Computed values

PBE run on B1 LaSb finished: V/N = 35.1 A^3/atom [measured: volume 34.35 Å³/atom (diffraction)]
rev-vdW-DF2 run on MnPS₃ (C2/m, no. 12), (001) plane strained biaxially by +2.4% finished: V/N = 20.7 A^3/atom